Calculated properties

When Cd2SeTe (space group P3m1) (biaxially strained by +2.4% in the (0001) plane, cell otherwise fixed) is calculated with PBE+D3(BJ), the calculated bandgap is 0.18 eV.

When unstrained CsCdBr3 (P63/mmc) is measured, the optical gap is 4.1 eV (experimental value quoted from earlier work). We ran PW91 on caesium cadmium bromide (space group P6_3/mmc) (ε_[11-20] = +1%, uniaxial) and found that its calculated bandgap is 2.91 eV.

In the lab, HfTiO4 (orthorhombic, Pbcn) shows an optical gap of 3.42 eV (nanostructure, nanocrystalline sputtered film, allowed indirect transition, optical transmission). When HfTiO4 (space group Cmmm) (biaxially strained by +1.6% in the (001) plane, cell otherwise fixed) is calculated with DFT-HSE06, the calculated bandgap is 3.63 eV.

When TaZrC2 (space group R-3m) is calculated with revTPSS, the calculated bandgap is 0.00 eV.

We ran HSE06@PBE on Sn2OH2 (space group C2/m) (ε_biax = -0.75% in the (010) plane) (remark: doubtful: the step to a band edge, which was taken from another method's bands, may not hold here) and found that its calculated bandgap is 0.79 eV.

When a sheet of MoReS2Se2 (+4.5% uniaxial strain in its plane, at right angles to a shortest lattice vector) is calculated with WC, the calculated bandgap is 0.00 eV.

We ran HSE06@PBE on AlGa3P4 (space group Amm2) (at 4.5 gigapascals) and found that its calculated bandgap is 2.18 eV.

In experiments on CaMnO3 (Pnma), the band gap is 1.55 eV (onset of optical conductivity). We ran DFT-PBE on CaMnO3 (space group I4/mcm) and found that its calculated bandgap is 0.65 eV.

When InGaSe2 (space group P63mc) is calculated with PBE+D3(BJ), the calculated bandgap is 0.43 eV.

As measured, unstrained In2Au (Fm-3m) has a band gap of 0 eV (a metal, no gap). When blue gold (In2Au) (biaxially strained by +1% in the (001) plane, cell otherwise fixed) is calculated with DFT-PBE, the calculated bandgap is 0.00 eV.

When Al2Sc5P7 (space group C2/m) (ε_biax = +2% in the (010) plane) is calculated with DFT-r2SCAN, the calculated bandgap is 0.00 eV.

When TaTiBa2O6 (space group P4/mmm) (ε_biax = -2% in the (110) plane) is calculated with DFT-PBEsol, the calculated bandgap is 0.00 eV.

We ran WC on Al2CS (space group R3m) and found that its calculated bandgap is 0.84 eV.

We ran DFT-r2SCAN on CrTi3ZrN5 (space group I4mm) and found that its calculated bandgap is 0.00 eV.

When GaSb2P3 (space group I-4m2) (constrained to the GaAl2P3 lattice) is calculated with DFT-PBEsol, the calculated bandgap is 0.00 eV.

When Sn2Ge2Se3Te (space group Pm) (ε_[010] = +1.6%, uniaxial) is calculated with DFT (LDA), the calculated bandgap is 0.30 eV.